According to BEEF-vdW, ordered La4BiTe2Se0.5S0.5 in C2/m has a volume of 33.6 Å³/atom.

At the LDA level, Pd5Ag in C2/m shows a volume of 14.4 Å³/atom.

According to r²SCAN, calcium peroxide in Fm-3m has a volume of 13.7 Å³/atom.

At the MACE-MPA-0 (machine-learned potential) level, Sc2GeTe in P3m1 (P3m1 order with 25% unlike pairs) shows a volume of 23.7 Å³/atom.

At the SevenNet-l3i5 (machine-learned potential) level, RbCo3O6 in C2/m (+2% biaxial strain in the (010) plane) shows a volume of 14.4 Å³/atom.

According to rev-vdW-DF2, arsenic trioxide in P21/m has a volume of 15.7 Å³/atom. In experiments on As2O3 (P21/c), the volume is 16.56 Å³/atom (diffraction).

According to r²SCAN, Au4AgIn in Cmmm has a volume of 18.2 Å³/atom.

According to rev-vdW-DF2, ruthenium tetroxide in C2/c has a volume of 15.3 Å³/atom.